* Ir-Mn compound IrMn [P4/mmm, #123], shear strain of +1.2% between the [110] and [001] directions: MACE-MPA-0 (machine-learned potential) energy relative to the unstrained structure 0.996 meV atom⁻¹, shearing stress (τ) 1.947 GPa
* zinc manganese silicide ZnMnSi [P4/nmm, #129]: GGA-PBEsol (remark: not the ground state) compression modulus 140 GPa
* Ag-Au-Cu-In compound AgAuCu<sub>2</sub>In<sub>8</sub> [I4/mmm, #139]: r²SCAN V/N 22 Å^3/atom
* zirconium molybdenum oxide ZrMo<sub>2</sub>O<sub>8</sub> [P-3m1, #164], ε = +2% along [1-100], all other strain components zero: HSE06+D3 calculated VBM–CBM gap 4.7 eV
* indium gallium aluminum antimonide InGaAlSb<sub>3</sub> [Cm, #8], +3% [001] uniaxial strain: SevenNet-0 (machine-learned potential) energy relative to the unstrained structure 2.916 meV atom⁻¹, uniaxial stress (tension positive) 0.991 GPa
* Y-Ta-Co compound Y<sub>3</sub>TaCo<sub>8</sub> [R3m, #160]: SevenNet-l3i5 (machine-learned potential) E<sub>form</sub> -0.2 eV/atom
* cadmium zinc tin oxide CdZnSnO<sub>4</sub> [Pmma, #51], -3% [001] uniaxial strain: HSE06@PBE calculated VBM–CBM gap 2.2 eV
* rubidium sodium iron bromide Rb<sub>2</sub>NaFeBr<sub>6</sub> [Fm-3m, #225], using the Cs<sub>2</sub>NaFeBr<sub>6</sub> cell parameters: GGA-PBEsol G<sub>Hill</sub> 7.44 GPa, modulus of elasticity (Hill average) 19.46 GPa, C<sub>11</sub> 31.90 GPa, C<sub>12</sub> 9.27 GPa, C<sub>44</sub> 5.59 GPa, largest single-site spin moment (m<sub>max</sub>) 3.774 μ_B
* BaVO3 [Pm-3m], -1.5% uniaxial strain along [111]: GGA-PBEsol cell parameter a 3.888 Å, crystal density 6.679 g/cm3, mean NN distance 2.101 Å, minimum distance from Ba to its nearest neighbors 2.732 Å, maximum first-shell bond length around barium 2.766 Å, avg. transverse strain ε<sub>T</sub> 0.330 %; vs observed: unstrained BaVO3 (Pm-3m): a = 3.943 Å (295 K, Rietveld analysis of diffraction data)
* La<sub>4</sub>TaAs<sub>2</sub>Te [P2/m, #10]: PET-MAD-S 1.6 (machine-learned potential) (remark: without LO-TO splitting) maximum zone-center phonon frequency (no LO-TO splitting) 160 1/cm
* C<sub>6</sub>H<sub>6</sub>BrN [P2<sub>1</sub>/m, #11]: PET-OMAD-S+D3(BJ) (machine-learned potential) (remark: without LO-TO splitting) maximum zone-center phonon frequency (no LO-TO splitting) 3113 1/cm
* Pt-Ni compound Pt<sub>7</sub>Ni [Fm-3m, #225], -3% [111] uniaxial strain: mBEEF calculated VBM–CBM gap 0.0 eV